{"formula": "MnFeCo6", "sg": "P4/mmm", "case": "uniaxially strained by -2.4% along [110]", "xc": "MACE-MPA-0 (machine-learned potential)", "volume [Å3/atom]": 11}
{"formula": "CuAu-ordered Ga2AsP", "xc": "r²SCAN+D3(BJ)", "remark": "doubtful", "electron effective mass m* [m_0]": 0.32}
{"formula": "Ge2SbAsSe5", "sg": "P3m1", "xc": "rev-vdW-DF2", "volume [Å3/atom]": 24}
{"formula": "La2RuAlO6", "sg": "P4/mmm", "case": "at 3 GPa", "xc": "DFT (PBE)", "net magnetic moment μ [Bohr magnetons per atom]": 0.1}
{"formula": "InGaZnO4", "sg": "R3m", "case": "under biaxial strain of -1% in the (0001) plane", "xc": "DFT (PBEsol)", "lattice parameter along the a axis [Å]": 3.282, "unit-cell parameter c [Å]": 26.00, "density [g cm⁻³]": 6.449, "average nearest-neighbor distance [Å]": 1.978, "smallest first-neighbour distance of oxygen [Å]": 1.895, "first-shell O bond distance (max.) [Å]": 2.184, "lab value": "InGaZnO4 (amorphous): density 5.9 g/cm³ (film, X-ray reflectivity)"}
{"formula": "open-framework Si (Si24)", "sg": "Cmcm", "case": "-2.25% biaxial strain in the (001) plane", "xc": "PET-OMat-S (machine-learned potential)", "frequency of the lowest Γ-point optical mode (negative values denote imaginary frequencies) [cm-1]": 55.55}
{"formula": "α-WO3", "sg": "P4/nmm", "case": "under biaxial strain of -3% in the (001) plane", "xc": "r2SCAN meta-GGA", "remark": "doubtful", "electron effective mass m* [m_0]": 0.28, "lab value": "unstrained WO3 (P21/c): electron mass 0.9 m_e (298 K, approximate value)"}
{"formula": "beta-Mg3As2", "sg": "P-3m1", "xc": "DFT-LDA", "volume [Å3/atom]": 21, "lab value": "Mg3As2 (Pn-3m): volume 22.70 Å³/atom (diffraction)"}
{"formula": "Pt4B3", "sg": "C2/c", "xc": "PET-OMat-S (machine-learned potential)", "volume [Å3/atom]": 12}
{"formula": "AuTlAsCl", "sg": "P3m1", "case": "at 2 GPa", "xc": "optB88-vdW", "mean density of states in a window of roughly ±0.2 eV centred on E_F [states/eV per atom]": 0.644}
{"formula": "CdHgS2", "sg": "P3m1", "xc": "GLLB-SC", "calculated electronic band gap [eV]": 1.0}
{"formula": "Li2O", "sg": "Fm-3m", "xc": "DFT (PBE)", "volume [Å3/atom]": 8, "lab value": "volume 8.26 Å³/atom (diffraction)"}
{"formula": "ZnSnO3", "sg": "R32", "xc": "vdW-DF-cx", "harmonic mean of the directional hole effective masses [m_0]": 1.671}
{"formula": "Cs2Rb2Cr2O5", "sg": "C2/c", "xc": "r2SCAN meta-GGA", "net magnetic moment μ [Bohr magnetons per atom]": 0.0}
{"formula": "Ru2GeSi", "sg": "P2_1", "xc": "DFT (PBEsol)", "volume [Å3/atom]": 13}
{"formula": "Al2TeO6", "sg": "Cmmm", "xc": "DFT (PBE)", "electron effective mass m* [m_0]": 0.28}